Simulation summary

* Fe3UO6 in #148: HSE06 computed direct gap Eg^dir 0.94 eV
* NaOH in P212121: PBE computed direct gap Eg^dir 3.31 eV
* CsScSi2O5(OH)2 in #4: r2SCAN+rVV10 computed direct gap Eg^dir 5.43 eV
* RbPd2S2 in P-6m2: HSEsol computed direct gap Eg^dir 1.71 eV, theoretical density 4.92 g cm⁻³, ΔE vs. competing phases 80 meV atom⁻¹
* orthorhombic magnesium metasilicate perovskite: r2SCAN0 computed direct gap Eg^dir 9.83 eV, theoretical density 4.19 g cm⁻³, ΔE vs. competing phases 194 meV atom⁻¹ [experiment: density = 4.11 g/cm³ (perovskite, 298 K); MgSiO3 (enstatite, Pbca): band gap = 8.8 eV (300 K, normal-incidence specular reflectance)]
* Li4WO5 in #2: HSE06 computed direct gap Eg^dir 5.11 eV [experiment: optical gap = 4.12 eV (powder, absorption onset in UV-Vis diffuse reflectance)]
* La2Al3I12Cl3 in #155: HSE06 computed direct gap Eg^dir 4.46 eV
* KBeGaAs2 in #119: HSE06 computed direct gap Eg^dir 1.15 eV
* RbAuUSe3 in #63: r2SCAN+rVV10 computed direct gap Eg^dir 0.70 eV
* Cs2GeI4Br2 in #44: HSE06 computed direct gap Eg^dir 0.42 eV
* alpha-bismuth monoiodide: HSE06 computed direct gap Eg^dir 1.22 eV [experiment: band gap = 0.17 eV (roughly, a direct gap, at 80 K, by angle-resolved photoemission, on a single crystal)]
* CsRb2As in Fm-3m: HSE06 computed direct gap Eg^dir 1.45 eV
* CsBaBi in P4/nmm: HSE06 computed direct gap Eg^dir 1.16 eV
* Rb3AgO in Pm-3m: r²SCAN computed direct gap Eg^dir 0.39 eV
* RbAgCl2 in P4/nmm: HSE06 computed direct gap Eg^dir 3.97 eV
* Li2Ni3GeO6 in #10: r2SCAN+U computed direct gap Eg^dir 2.53 eV
* wolframite-type manganese molybdate: PBE computed direct gap Eg^dir 0.87 eV
* YTOS in #139: r²SCAN computed direct gap Eg^dir 1.13 eV [experiment: band gap = 1.9 eV]
* RbBiS2 in #166: HSE06 computed direct gap Eg^dir 2.45 eV
* NaSnN in P63mc: HSE06 computed direct gap Eg^dir 2.17 eV
* sodium hexachlorotitanate in #148: HSE06 computed direct gap Eg^dir 3.47 eV
* LiYSiO4 in Pnma: HSE06 computed direct gap Eg^dir 6.68 eV, theoretical density 3.72 g cm⁻³, ΔE vs. competing phases 15 meV atom⁻¹
* CuSiAsSe in #31: HSE06 computed direct gap Eg^dir 0.89 eV
* LiZnHB2O5 in #1: HSE06 computed direct gap Eg^dir 6.21 eV, theoretical density 3.04 g cm⁻³, ΔE vs. competing phases 55 meV atom⁻¹
* ordered Sn0.1Ge0.8Si0.1 in #82: HSE06 computed direct gap Eg^dir 0.86 eV
* Sr3Co3Te2O12 in #146: r2SCAN+U computed direct gap Eg^dir 2.28 eV
* Gd3CNF2 in #164: r2SCAN+rVV10 computed direct gap Eg^dir 0.32 eV
* CuCoF6 in #150: r²SCAN computed direct gap Eg^dir 0.66 eV
* β-lithium nitride: HSE06 computed direct gap Eg^dir 3.34 eV
* SrBeO2 in #64: HSE06 computed direct gap Eg^dir 6.14 eV
* suredaite (PbSnS3): r2SCAN+rVV10 computed direct gap Eg^dir 1.24 eV [experiment: band gap = 1.05 eV (orthorhombic)]
* Al2BAs3 in #9: HSEsol computed direct gap Eg^dir 1.90 eV, theoretical density 4.20 g cm⁻³